Calculated properties

According to PBEsol on HSE06 bands + spin-orbit coupling, SnSiGe2 (P-4m2) (-2.25% biaxial strain in the (001) plane) has an electron mobility at 300 K (mean over directions) of 386.9 cm²/(V s), an electron mobility at 300 K (in the strained plane, on average) of 307.3 cm²/(V s), an electron mobility at 300 K (normal to the strained plane) of 546.1 cm²/(V s) and a hole mobility at 300 K (in the strained plane, on average) of 4082 cm²/(V s).
According to PBEsol on HSE06 bands + spin-orbit coupling, wurtzite ZnS (P63mc) has an electron mobility at 300 K (mean over directions) of 432.3 cm²/(V s), an electron mobility at 300 K (in the basal plane) of 420.8 cm²/(V s), an electron mobility at 300 K (along c) of 455.4 cm²/(V s), an electron mobility at 300 K (in the strained plane, on average) of 438.1 cm²/(V s), an electron mobility at 300 K (normal to the strained plane) of 420.8 cm²/(V s) and a hole mobility at 300 K (mean over directions) of 37.38 cm²/(V s). Measurements on ZnS (phase not stated) find a hole mobility of 10 cm²/(V s) (300 K, high-purity). Measurements on ZnS (wurtzite, P63mc) find an electron mobility of 165 cm²/(V s) (along c, drift mobility). Measurements on ZnS (zincblende, F-43m) find an electron mobility of 165 cm²/(V s) (300 K, intrinsic). Measurements on ZnS (α, wurtzite, P63mc) find an electron mobility of 165 cm²/(V s) (in the basal plane).
At the PBEsol on HSE06 bands + spin-orbit coupling level, WZ indium phosphide (under uniaxial strain of +1.5% in the [1-100] direction) shows an electron mobility at 300 K (mean over directions) of 3662 cm²/(V s), an electron mobility at 300 K (along the stress) of 3520 cm²/(V s), an electron mobility at 300 K (across the stress, on average) of 3733 cm²/(V s), a hole mobility at 300 K (mean over directions) of 214.5 cm²/(V s), a hole mobility at 300 K (along the stress) of 103.3 cm²/(V s) and a hole mobility at 300 K (across the stress, on average) of 270.1 cm²/(V s). In experiments on unstrained InP (sphalerite, F-43m), the electron mobility is 4600 cm²/(V s) (298 K). In experiments on unstrained InP (zincblende, F-43m), the hole mobility is 0.015 m²/(V s) (298 K).
According to PBEsol on HSE06 bands + spin-orbit coupling, ordered In<sub>0.5</sub>Ga<sub>0.5</sub>N (#166) (ε<sub>biax</sub> = -0.8% in the (10-10) plane) has an electron mobility at 300 K (mean over directions) of 492.9 cm²/(V s), an electron mobility at 300 K (in the strained plane, on average) of 517.4 cm²/(V s) and an electron mobility at 300 K (normal to the strained plane) of 443.9 cm²/(V s).
At the PBEsol on HSE06 bands + spin-orbit coupling level, CsAlSbH (R3m) shows an electron mobility at 300 K (mean over directions) of 108.9 cm²/(V s), an electron mobility at 300 K (in the basal plane) of 152.5 cm²/(V s), an electron mobility at 300 K (along c) of 21.62 cm²/(V s), a hole mobility at 300 K (mean over directions) of 88.64 cm²/(V s), a hole mobility at 300 K (in the basal plane) of 132.7 cm²/(V s) and a hole mobility at 300 K (along c) of 0.550 cm²/(V s).
According to PBEsol on HSE06 bands + spin-orbit coupling, 4H-silicon carbide (under uniaxial strain of +0.8% in the [11-20] direction) has an electron mobility at 300 K (mean over directions) of 1160 cm²/(V s), an electron mobility at 300 K (along the stress) of 1572 cm²/(V s), an electron mobility at 300 K (across the stress, on average) of 953.6 cm²/(V s), a hole mobility at 300 K (mean over directions) of 212.4 cm²/(V s), a hole mobility at 300 K (along the stress) of 130.7 cm²/(V s) and a hole mobility at 300 K (across the stress, on average) of 253.2 cm²/(V s). Measurements on unstrained SiC (4-layer polytype, P63mc) find an electron mobility of 900 cm²/(V s) (300 K, handbook's upper value for pure samples). Measurements on unstrained SiC (4H, P63mc) find a hole mobility of 115 cm²/(V s) (298 K).
According to PBEsol on HSE06 bands + spin-orbit coupling, Sc<sub>2</sub>Se<sub>2</sub>Te (#71) (ε<sub>biax</sub> = +1% in the (100) plane) has an electron mobility at 300 K (mean over directions) of 53.54 cm²/(V s), an electron mobility at 300 K (in the strained plane, on average) of 59.69 cm²/(V s), an electron mobility at 300 K (normal to the strained plane) of 41.24 cm²/(V s), a hole mobility at 300 K (mean over directions) of 193.0 cm²/(V s), a hole mobility at 300 K (in the strained plane, on average) of 135.4 cm²/(V s) and a hole mobility at 300 K (normal to the strained plane) of 308.1 cm²/(V s).
At the PBEsol on HSE06 bands + spin-orbit coupling level, cooperite (platinum(II) sulfide) shows an electron mobility at 300 K (mean over directions) of 390.9 cm²/(V s), an electron mobility at 300 K (in the basal plane) of 267.5 cm²/(V s), an electron mobility at 300 K (along c) of 637.9 cm²/(V s), an electron mobility at 300 K (in the strained plane, on average) of 452.7 cm²/(V s) and an electron mobility at 300 K (normal to the strained plane) of 267.5 cm²/(V s).
According to PBEsol on HSE06 bands + spin-orbit coupling, LiYPdGe (#216) has an electron mobility at 300 K (mean over directions) of 116.0 cm²/(V s) and a hole mobility at 300 K (mean over directions) of 327.1 cm²/(V s).
According to PBEsol on HSE06 bands + spin-orbit coupling, InNH<sub>2</sub> (#160) (remark: doubtful: the k-mesh, or the interpolation on it, may be too coarse) has an electron mobility at 300 K (mean over directions) of 139.0 cm²/(V s) and an electron mobility at 300 K (in the basal plane) of 147.6 cm²/(V s).
At the PBEsol on HSE06 bands + spin-orbit coupling level, wurtzite boron phosphide (under uniaxial strain of +1.6% in the [11-20] direction) (remark: doubtful) shows an electron mobility at 300 K (mean over directions) of 914.4 cm²/(V s), an electron mobility at 300 K (along the stress) of 2109 cm²/(V s), an electron mobility at 300 K (across the stress, on average) of 317.3 cm²/(V s), a hole mobility at 300 K (mean over directions) of 3801 cm²/(V s), a hole mobility at 300 K (along the stress) of 2586 cm²/(V s) and a hole mobility at 300 K (across the stress, on average) of 4408 cm²/(V s). Measurements on unstrained BP (F-43m) find a hole mobility of 70 cm²/(V s) (300 K). Measurements on unstrained BP (zincblende, F-43m) find an electron mobility of 40 cm²/(V s) (300 K, approximate).
At the PBEsol on HSE06 bands + spin-orbit coupling level, Sc2SSe2 (Immm) (+3% biaxial strain in the (001) plane) shows an electron mobility at 300 K (mean over directions) of 68.58 cm²/(V s), an electron mobility at 300 K (in the strained plane, on average) of 66.50 cm²/(V s), an electron mobility at 300 K (normal to the strained plane) of 72.74 cm²/(V s), a hole mobility at 300 K (mean over directions) of 74.23 cm²/(V s), a hole mobility at 300 K (in the strained plane, on average) of 73.05 cm²/(V s) and a hole mobility at 300 K (normal to the strained plane) of 76.58 cm²/(V s).
At the PBEsol on HSE06 bands + spin-orbit coupling level, ordered CsMg<sub>0.5</sub>Cd<sub>0.5</sub>As (#115) shows an electron mobility at 300 K (mean over directions) of 263.8 cm²/(V s), an electron mobility at 300 K (in the basal plane) of 318.7 cm²/(V s), an electron mobility at 300 K (along c) of 154.0 cm²/(V s), a hole mobility at 300 K (mean over directions) of 38.64 cm²/(V s), a hole mobility at 300 K (in the basal plane) of 54.21 cm²/(V s) and a hole mobility at 300 K (along c) of 7.497 cm²/(V s).
According to PBEsol on HSE06 bands + spin-orbit coupling, MgCdSTe (R3m) (remark: doubtful) has an electron mobility at 300 K (mean over directions) of 350.0 cm²/(V s), an electron mobility at 300 K (in the basal plane) of 335.0 cm²/(V s), an electron mobility at 300 K (along c) of 379.9 cm²/(V s), an electron mobility at 300 K (in the strained plane, on average) of 335.0 cm²/(V s), an electron mobility at 300 K (normal to the strained plane) of 379.9 cm²/(V s) and a hole mobility at 300 K (mean over directions) of 88.21 cm²/(V s).
At the PBEsol on HSE06 bands + spin-orbit coupling level, ordered Mg<sub>0.25</sub>Zn<sub>0.75</sub>S (#215) (ε<sub>biax</sub> = -4.5% in the (001) plane) shows an electron mobility at 300 K (mean over directions) of 390.9 cm²/(V s), an electron mobility at 300 K (in the strained plane, on average) of 384.9 cm²/(V s), an electron mobility at 300 K (normal to the strained plane) of 403.1 cm²/(V s), a hole mobility at 300 K (mean over directions) of 46.87 cm²/(V s), a hole mobility at 300 K (in the strained plane, on average) of 49.06 cm²/(V s) and a hole mobility at 300 K (normal to the strained plane) of 42.48 cm²/(V s).
At the PBEsol on HSE06 bands + spin-orbit coupling level, ScZnAlO<sub>4</sub> (#160) (under uniaxial strain of +2.4% in the [0001] direction) shows an electron mobility at 300 K (mean over directions) of 163.5 cm²/(V s), an electron mobility at 300 K (along the stress) of 144.8 cm²/(V s) and an electron mobility at 300 K (across the stress, on average) of 172.9 cm²/(V s).
According to PBEsol on HSE06 bands + spin-orbit coupling, ZnGaAsS (#160) has an electron mobility at 300 K (mean over directions) of 1125 cm²/(V s), an electron mobility at 300 K (in the basal plane) of 1109 cm²/(V s), an electron mobility at 300 K (along c) of 1157 cm²/(V s), an electron mobility at 300 K (in the strained plane, on average) of 1109 cm²/(V s), an electron mobility at 300 K (normal to the strained plane) of 1157 cm²/(V s) and a hole mobility at 300 K (mean over directions) of 278.3 cm²/(V s).
According to PBEsol on HSE06 bands + spin-orbit coupling, BSi2P (I-42d) (-1.2% uniaxial strain along [100]) (remark: doubtful) has an electron mobility at 300 K (mean over directions) of 992.2 cm²/(V s), an electron mobility at 300 K (along the stress) of 665.7 cm²/(V s), an electron mobility at 300 K (across the stress, on average) of 1156 cm²/(V s), a hole mobility at 300 K (mean over directions) of 1084 cm²/(V s), a hole mobility at 300 K (along the stress) of 1015 cm²/(V s) and a hole mobility at 300 K (across the stress, on average) of 1118 cm²/(V s).
According to PBEsol on HSE06 bands + spin-orbit coupling, ZnInAsTe (#160) has an electron mobility at 300 K (mean over directions) of 4433 cm²/(V s), an electron mobility at 300 K (in the basal plane) of 4669 cm²/(V s), an electron mobility at 300 K (along c) of 3960 cm²/(V s), a hole mobility at 300 K (mean over directions) of 163.8 cm²/(V s), a hole mobility at 300 K (in the basal plane) of 162.6 cm²/(V s) and a hole mobility at 300 K (along c) of 166.2 cm²/(V s).
According to PBEsol on HSE06 bands + spin-orbit coupling, ordered Sc<sub>0.5</sub>Al<sub>0.5</sub>N (#12) has an electron mobility at 300 K (mean over directions) of 158.8 cm²/(V s) and a hole mobility at 300 K (mean over directions) of 187.7 cm²/(V s).
According to PBEsol on HSE06 bands + spin-orbit coupling, ordered ZnGe<sub>0.5</sub>Si<sub>0.5</sub>N<sub>2</sub> (#82) (ε<sub>biax</sub> = -1% in the (001) plane) has an electron mobility at 300 K (mean over directions) of 662.8 cm²/(V s), an electron mobility at 300 K (in the strained plane, on average) of 662.1 cm²/(V s) and an electron mobility at 300 K (normal to the strained plane) of 664.1 cm²/(V s).
According to PBEsol on HSE06 bands + spin-orbit coupling, aluminum arsenide (#136) has an electron mobility at 300 K (mean over directions) of 642.6 cm²/(V s), an electron mobility at 300 K (in the basal plane) of 692.5 cm²/(V s), an electron mobility at 300 K (along c) of 543.0 cm²/(V s), a hole mobility at 300 K (mean over directions) of 168.7 cm²/(V s), a hole mobility at 300 K (in the basal plane) of 205.5 cm²/(V s) and a hole mobility at 300 K (along c) of 95.03 cm²/(V s). When AlAs (F-43m) is measured, the hole mobility is 100 cm²/(V s) (300 K) and the hole mobility is 200 cm²/(V s) (291 K). When AlAs (cubic, F-43m) is measured, the electron mobility is 180 cm²/(V s) (300 K). When AlAs (phase not stated) is measured, the electron mobility is 294 cm²/(V s) (300 K, drift mobility, purest material). When AlAs (zincblende, F-43m) is measured, the electron mobility is 280 cm²/(V s) (300 K) and the hole mobility is 100 cm²/(V s).
According to PBEsol on HSE06 bands + spin-orbit coupling, zinc blende gallium nitride (ε<sub>biax</sub> = -0.8% in the (001) plane) has an electron mobility at 300 K (mean over directions) of 2078 cm²/(V s), an electron mobility at 300 K (in the strained plane, on average) of 2078 cm²/(V s), an electron mobility at 300 K (normal to the strained plane) of 2080 cm²/(V s), a hole mobility at 300 K (mean over directions) of 118.2 cm²/(V s), a hole mobility at 300 K (in the strained plane, on average) of 125.3 cm²/(V s) and a hole mobility at 300 K (normal to the strained plane) of 104.1 cm²/(V s). When GaN (zincblende, F-43m) is measured, the hole mobility is 40 cm²/(V s) (8e+16 carriers per cm³, p-type, highest measured). When unstrained GaN (β, F-43m) is measured, the electron mobility is 760 cm²/(V s) (300 K).
At the PBEsol on HSE06 bands + spin-orbit coupling level, CaAuO<sub>2</sub> (#12) shows an electron mobility at 300 K (mean over directions) of 65.77 cm²/(V s).